[HSE06@PBE] Al2GaN3 in Cm, no. 8: calculated band gap = 4.66 eV; vs measured: Al2GaN3 (alloy, P63mc): band gap 4.87 eV (film, optical transmittance and reflectance)
[PBEsol] Ba2MnFeO6 in P4/mmm, F substituting for O (next to 2 Mn), 8.33% F: near-Fermi-level density of states (DOS, window half-width ≈ 0.4 eV) = 0.306 states/eV per atom, DOS spin polarization near EF = 23.42 %, total spin moment ms of the cell = 14.15 μ_B, maximum site-projected spin moment = 2.832 μ_B
[PBE] B2NP in R3m, (11-20) surface, 7.3 Å film: IP = 5.05 eV
[revPBE+D3(BJ)] Al2SeS, neutral Se vacancy in a sheet, 36-atom cell (remark: doubtful): electron affinity = 4.26 eV
[LDA] Ge7Si in R3, no. 146, arsenic on the silicon site, 1 in 4: near-Fermi-level density of states (DOS, window half-width ≈ 0.4 eV) = 0.235 states/eV per atom
[revPBE] H6LiSrTi in F-43m, no. 216, neutral lithium vacancy, 36-atom cell: total spin moment ms of the cell = 3 μ_B, maximum site-projected spin moment = 0.528 μ_B
[PBE+D3(BJ)] Hf3S5Se3Zr in Pm, no. 6, two-dimensional (2D) nanosheet, 1 layer: effective mass of electrons = 0.34 mₑ
[PBEsol] TiNiSi in F-43m, (110) surface, 5.9 Å film: surface energy per unit area = 2.62 J m⁻²
[PET-OMat-S (machine-learned potential)] AlIn2As3 in Cmc21: formation energy referenced to the P3m1 phases of InAs and AlAs = 2.764 meV per atom
[SevenNet-l3i5 (machine-learned potential)] AsNb6P5 in Imm2, no. 44 (remark: without LO-TO splitting): ω_max(Γ) = 357 cm^-1
[WC] AlGaNP in R3m, no. 160 (remark: doubtful: it includes the strain energy of another functional's geometry): formation enthalpy = -0.40 eV per atom
[SevenNet-l3i5 (machine-learned potential)] CGe3Si16 in P1, no. 1: bulk modulus K = 85 GPa
[PBE] O2Si in I-4, no. 82, (110) slab, 18.8 Å film: IP = 8.09 eV; vs measured: O2Si (amorphous): ionisation energy 9.4 eV
[PBEsol] Ga2CS in R3m: elastic tensor component C13 = 39.99 GPa, elastic tensor component C33 = 157.7 GPa, elastic tensor component C44 = 35.75 GPa, Poisson's ratio (Voigt–Reuss–Hill average) = 0.266, longitudinal sound speed in the polycrystalline material = 6.015 km s⁻¹, S-wave velocity of the polycrystalline material = 3.397 km s⁻¹
[r2SCAN+rVV10] K2Se3 in Cmc21 (remark: doubtful: it includes the strain energy of another functional's geometry): formation enthalpy = -0.93 eV per atom
[HSE06@PBE] baddeleyite (O2Zr), niobium on the zirconium site, 1 in 8: calculated maximum gap around the Fermi energy = 3.761 eV, calculated energy separation between the highest filled and lowest empty states = 1.211 eV, total spin moment ms of the cell = 1 μ_B, maximum site-projected spin moment = 0.628 μ_B; vs measured: undoped O2Zr (monoclinic, P21/c): band gap 5.83 eV (direct)